First-principles data

LaAgOS in P4/nmm by PBEsol (remark: doubtful: it includes the strain energy of another functional's geometry) -> formation energy -2.12 eV per atom
Rb₂Pd₃Se₄ in Fddd by PET-OMAD-S (machine-learned potential) -> formation energy -0.71 eV per atom
ordered Sn₀.₅Si₀.₅O₂ in C2 by MS2 (remark: doubtful: it includes the strain energy of another functional's geometry) -> formation energy -2.14 eV per atom
SnPb₂SiGe₄ in I4̄ by optB88-vdW (remark: doubtful: it includes the strain energy of another functional's geometry) -> formation energy 0.16 eV per atom
ordered In₀.₅Al₀.₅N in Pna2₁ by PBEsol -> formation energy -0.76 eV per atom
Sn3Si3Ge10 in Imm2 by LDA (remark: doubtful: it includes the strain energy of another functional's geometry) -> formation energy 0.06 eV per atom
Ge2PbC3 in P3m1, sheet, 1 layer by rev-vdW-DF2 -> formation energy 0.93 eV per atom
TaMo3S5Se3 in Pm by vdW-DF-cx (remark: doubtful: it includes the strain energy of another functional's geometry) -> formation energy -0.95 eV per atom
Y4As2S3 in P-6m2 by PET-OMat-S (machine-learned potential) -> formation energy -1.61 eV per atom
ZrGe₂Si₃N₈ in C2/m by LDA -> formation energy -1.08 eV per atom
PdTa₂S₃Se₃ in Cm, 2D sheet, number of layers: 1 by PBE+D3(BJ) -> formation energy -0.70 eV per atom
Ba2SrTiMoO8 in R3m by revPBE (remark: doubtful: it includes the strain energy of another functional's geometry) -> formation energy -2.65 eV per atom
ordered Hf₀.₅Ti₀.₅S₂ in P2/m by PET-OMat-S (machine-learned potential) (remark: doubtful: it includes the strain energy of another functional's geometry) -> formation energy -1.41 eV per atom
Ba₆N₂BiSb in P6̄m2 by vdW-DF-C09 -> formation energy -1.18 eV per atom
BiIr2NbS8 in Pmn21 by r²SCAN+D3(BJ)-ATM (remark: doubtful: it includes the strain energy of another functional's geometry) -> formation energy -0.66 eV per atom
BiSb₇S₆Se₆, 2D sheet by rVV10 -> formation energy -0.26 eV per atom
tetragonal SrSi₂ by r2SCAN -> formation energy -0.41 eV per atom; vs lab value: formation enthalpy = -120.9 kJ/mol (298 K, Knudsen effusion mass spectrometry and weight loss)
WGeSi in I4mm by LDA (remark: doubtful: it includes the strain energy of another functional's geometry) -> formation energy -0.21 eV per atom
Mg₃ZnHg₂O₆ in C2 by PBEsol -> formation energy -1.63 eV per atom
PtSn₄ in Ccce by PET-MAD-S 1.6 (machine-learned potential) -> formation energy -0.22 eV per atom
Y4AsPSe3 in P-6m2 by PBEsol -> formation energy -1.42 eV per atom
Hf₂Zr₂Si₃GeO₁₆ in P4̄m2 by PBEsol -> formation energy -3.14 eV per atom
NbWMo₂ in Cmmm by PET-OMat-S (machine-learned potential) -> formation energy -0.05 eV per atom
Mo3WS8, sheet by PBE -> formation energy -0.89 eV per atom
Sr₂CuO₃ in Immm by PBEsol -> formation energy -2.18 eV per atom
Ba₂SrCl₆ in P6̄2m by LDA (remark: doubtful: it includes the strain energy of another functional's geometry) -> formation energy -2.79 eV per atom
SnPbGe₂ in P3m1 by PBE+D3 -> formation energy 0.17 eV per atom
Cs2SnBr5Cl in I4mm by LDA -> formation energy -1.64 eV per atom
SnGe₃S₂Se₂ in Pm, 2D sheet, number of layers: 1 by MACE-MPA-0 (machine-learned potential) (remark: doubtful: it includes the strain energy of another functional's geometry) -> formation energy -0.26 eV per atom
SrPdCdGa2 in P4/nmm by PET-OMat-S (machine-learned potential) -> formation energy -0.54 eV per atom
Sc3CuS3Se2 in P-62m by MS2 (remark: doubtful: it includes the strain energy of another functional's geometry) -> formation energy -1.25 eV per atom
Ta₂O₅ in Pmmn by r2SCAN (remark: doubtful: it includes the strain energy of another functional's geometry) -> formation energy -3.10 eV per atom; vs lab value: Ta2O5 (phase not stated): formation enthalpy = -2050 kJ/mol (298 K)